According to PBE0, LiIn (Fd-3m, No. 227) has a length of lattice vector a of 6.801 Å. Experimentally, LiIn (Fd-3m) has a = 6.801 Å (NaTl type, 300 K, neutron diffraction). At the revTPSS level, α-BaZn2As2 (Pnma) shows a length of lattice vector a of 9.861 Å, a b-axis length of 4.236 Å and a lattice constant c of 10.850 Å. In the lab, it shows a = 10.01, b = 4.246, c = 10.91 Å (diffraction, on the paper's own axes). According to BLYP, ZrGeTe4 (Cmc21, No. 36) (remark: it relaxed far from the starting structure) has a length of lattice vector a of 4.141 Å, a b-axis length of 31.986 Å and a lattice constant c of 11.509 Å. Measurements on it find a = 3.979, b = 15.93, c = 10.996 Å (150 K, diffraction, on the paper's own axes). At the revPBE level, strontianite (strontium carbonate) (Pnma, No. 62) shows a length of lattice vector a of 6.295 Å, a b-axis length of 5.208 Å and a lattice constant c of 8.557 Å. Measurements on it find a = 6.023 Å (powder X-ray diffraction, on the paper's own axes). At the DFT (LDA) level, magnesium aluminate spinel (Fd-3m, No. 227) shows a length of lattice vector a of 8.023 Å. When MgAl2O4 (Fd-3m) is measured, a = 8.08 Å (spinel, 299 K, X-ray diffraction). According to r2SCAN+D4, Co3O4 (Fd-3m) has a length of lattice vector a of 8.028 Å. Experimentally, Co3O4 (Fd-3m) has a = 8.09 Å (H1_1 (spinel type), diffraction). According to r2SCAN+D4, Ce15B8N25 (R-3c, No. 167) has a length of lattice vector a of 14.179 Å and a lattice constant c of 20.852 Å. In experiments on Ce15B8N25 (R-3c), a = 14.5, c = 21.155 Å (diffraction). At the revPBE+D3 level, CeRu2Si2 (I4/mmm, No. 139) shows a length of lattice vector a of 4.140 Å and a lattice constant c of 9.513 Å. Experiment gives it a = 4.185, c = 9.794 Å (diffraction). At the AM05 level, LuFe2O4 (R-3m, No. 166) shows a length of lattice vector a of 3.392 Å and a lattice constant c of 24.947 Å. Experimentally, it has a = 3.433 Å ((1,1)-type). According to optB88-vdW, NdB4 (P4/mbm) has a length of lattice vector a of 7.238 Å and a lattice constant c of 4.125 Å. When it is measured, a = 7.22, c = 4.102 Å. According to rVV10, Ba3GeS5 (Pnma) has a length of lattice vector a of 12.087 Å, a b-axis length of 9.636 Å and a lattice constant c of 8.698 Å. In experiments on it, a = 12.053, b = 9.55, c = 8.598 Å (296 K, diffraction, on the paper's own axes). According to BLYP, C14 HfMn2 (P63/mmc) has a length of lattice vector a of 4.981 Å and a lattice constant c of 8.233 Å. In the lab, HfMn2 (P63/mmc) shows a = 5.007, c = 8.237 Å (MgZn2 type (C14)).